First-principles data

compound & symmetry & case & method & remark & calculated Eg [eV] & measured \\
\hline
trigonal WHfN2 & P-3m1 & - & BLYP & - & 0.00 & - \\
Hf5S6Se4 & P3m1 & +2% biaxial strain in the (0001) plane & HSE06@PBE & - & 1.29 & unstrained HfS1.2Se0.8 (alloy, CdI2-type layered hexagonal, P-3m1): band gap 1.66 eV (300 K, optical absorption) \\
rhombohedral Nb2CN & R-3m & ε_[0001] = +0.8%, uniaxial & WC & - & 0.00 & - \\
monoclinic CoCl2 & C2/m & using the MnCl2 cell parameters & r2SCAN0 & - & 5.60 & unstrained CoCl2 (R-3m): optical gap 3.35 eV (single crystal, charge-transfer absorption edge) \\
trigonal FeCu2SSe2 & P3m1 & ε_[11-20] = -1%, uniaxial & GGA-PBEsol & - & 0.00 & - \\
monoclinic HfSn2GeP4 & Cm & - & DFT-LDA & doubtful: the gap is so narrow that the bands may be crossed or inverted & 0.14 & - \\
wurtzite LiF & - & (0001)-plane biaxial strain: +1% & LDA (VWN) & - & 7.36 & unstrained LiF (Fm-3m): band gap 13.7 eV (single crystal, optical absorption) \\
InGaAl2N4 & I-42m & - & r2SCAN+rVV10 & - & 2.21 & - \\
alpha-quartz SiO2 & P3221 & +1.2% uniaxial strain along [0001] & HSE06@PBE & - & 7.65 & unstrained SiO2 (quartz, P3121): band gap 9.0 eV (approximate) \\
orthorhombic ScLaO3 & - & - & GGA-PBE & - & 3.92 & band gap 6.0 eV (onset of optical conductivity) \\
orthorhombic ScAlO3 & Pnma & - & HSE & - & 5.17 & - \\
monoclinic Ta2AlLaO8 & P2 & - & r²SCAN & - & 4.03 & - \\
HfZrO4 & P4/mmm & - & PBE0@PBE & - & 6.01 & - \\
In4Al4P4Sb3As & R3m & +1% biaxial strain in the (0001) plane & r²SCAN & - & 0.65 & - \\
AlIn2GaO6 & R3 & on the lattice of ScIn2GaO6 & GGA-PBEsol & - & 1.57 & - \\
monoclinic ordered Sn0.125Si0.875 & Cm & - & PBE0@PBE & - & 1.32 & - \\
orthorhombic SnCdRb2IBr5 & Pmmm & using the Rb2PbSnIBr5 cell parameters & GGA-PBEsol & - & 0.00 & - \\
tetragonal SnMgO2 & P4mm & - & HSE06@PBE & - & 2.23 & - \\
ReTe2 & Pa-3 & - & TPSS & - & 0.00 & - \\
tetragonal AgCoGdB2 & I-4m2 & P = 4 GPa & GGA-PBEsol & - & 0.00 & - \\
tetragonal ordered In0.5Ga0.5N & P-4m2 & ε_[001] = +1.5%, uniaxial & DFT-LDA & - & 0.46 & In0.5Ga0.5N (alloy, wurtzite, P63mc): band gap 1.75 eV (film, 295 K, optical absorption) \\
rock salt BiSe & - & P = 2 GPa & rSCAN & - & 0.00 & - \\
tetragonal CoNiSi2 & P4/mmm & using the RuCoSi2 cell parameters & optB88-vdW & - & 0.00 & - \\
Ba4Hf2ZrTiO12 & I4mm & -1.5% uniaxial strain along [100] & HSE & - & 4.17 & - \\